LiCrS₂ (C2/m) by PBE -> maximum site-projected spin moment 2.532 Bohr magnetons [lab value: LiCrS2 (P-3m1): ordered moment = 2.26 μB (for Cr, powder neutron diffraction)]
Ruddlesden-Popper Sr2TiO4 (I4/mmm), +2% biaxial strain in the (110) plane by LAK -> atomic volume 14 A^3/atom [lab value: unstrained Sr2TiO4 (I4/mmm): volume = 13.58 Å³/atom (diffraction)]
CoNi₃B₂ (C2), biaxial ε∥ = -2.4%, (100) plane by PBE -> DOS near EF (about ±0.4 eV) 0.806 states/eV per atom, maximum site-projected spin moment 0.011 Bohr magnetons, strain energy Es 12.97 meV atom⁻¹, half-trace of the in-plane stress tensor (compression negative) -10.18 GPa, spin polarisation near the Fermi level -5.67 %
anatase titanium(IV) oxide, uniaxially strained by +1% along [001] by GFN1-xTB (tight binding) -> strain energy Es 0.235 meV atom⁻¹, uniaxial stress (+ tensile, − compressive) 0.762 GPa
Ga3SbAs2 (I-4m2) by PBEsol0 -> computed Eg 1.4 eV
RhCo7 (C2/m), +2% uniaxial strain along [001] by PBEsol -> DOS near EF (about ±0.2 eV) 1.243 states/eV per atom, spin polarisation near the Fermi level -60.31 %, maximum site-projected spin moment 1.738 Bohr magnetons, strain energy Es 3.982 meV atom⁻¹, uniaxial stress (+ tensile, − compressive) 5.787 GPa
NbVO₄ (Cmmm), uniaxially strained by +2.25% along [001] by WC -> computed Eg 0.0 eV
AgCuNiSn (R3m) by LDA (remark: doubtful: it includes the strain energy of another functional's geometry) -> formation energy 0.1 eV/atom
Sr₂ZrTaO₆ (P4/mmm) by PET-OMat-S (machine-learned potential) -> incompressibility 164 GPa
BaCaTi₂O₆ (R3m) by rigid-ion Morse (force field) (remark: doubtful) -> incompressibility 168 GPa
Ga₂NBr (P6̄m2) by PET-MAD-S 1.6 (machine-learned potential) (remark: doubtful: it includes the strain energy of another functional's geometry) -> formation energy -0.2 eV/atom
Nb₃VCN₃ (Pmm2), uniaxially strained by +1% along [010] by r2SCAN -> DOS near EF (about ±0.2 eV) 0.541 states/eV per atom
Fe₃Co₂Mn (P3̄m1), biaxial ε∥ = +2%, (101̄0) plane by LDA -> magnetic moment 2.1 Bohr magnetons per atom
NbZr2O6 (Immm), -2.4% biaxial strain in the (001) plane, other dimensions held by PBE -> computed Eg 0.0 eV
In₂AlGaSSe₃ (P3m1), uniaxially strained by -1.6% along [11̄00] by HSE06@PBE -> computed Eg 1.4 eV
CoNiGeSi (Pmm2) by PET-OMat-S (machine-learned potential) (remark: doubtful: it relaxed to a cell whose proportions differ from the given one's by over 8%) -> softest optical mode frequency at q = 0 (negative if unstable) 142.3 cm-1
Ge₆SeTe₅ (Cm) by PET-OMat-S (machine-learned potential) -> VRH shear modulus G 18.88 GPa, Young's modulus (Voigt–Reuss–Hill average) 46.67 GPa, Poisson's ratio from the Hill-averaged bulk and shear moduli 0.236, polycrystalline longitudinal sound velocity 3.079 km s⁻¹, S-wave velocity of the polycrystalline material 1.810 km s⁻¹, Debye temperature from elastic constants 197.4 K
La₂Au₄AgAl (R3̄m), in the unit cell of La₂Au₄AgPb by PBEsol -> computed Eg 0.0 eV
ZrSiC₂ (R3m), ε_biax = +3.6% in the (0001) plane, all other strains zero by PBEsol (remark: doubtful) -> average ε∞ 13.85, directionally averaged long-wavelength refractive index 3.721
SnGe₂Se₃ (Cm) by PBEsol -> a 13.35 Å, unit-cell parameter b 4.017 Å, c-axis length 5.762 Å, density 5.921 g/cm³, average nearest-neighbor distance ⟨dNN⟩ 2.684 Å, lattice angle β of the conventional cell 114.6 deg
4H-BaSrMn₂O₆ by r2SCAN -> magnetic moment 0.0 Bohr magnetons per atom
YScSi2O7 (C2), -0.8% biaxial strain in the (100) plane by HSEsol -> computed Eg 6.7 eV
aluminum orthotantalate (P4̄m2), external pressure of 3 GPa by LDA -> computed Eg 3.0 eV
MoSSe (P3m1) by PBE (remark: doubtful: it includes the strain energy of another functional's geometry) -> formation energy -0.8 eV/atom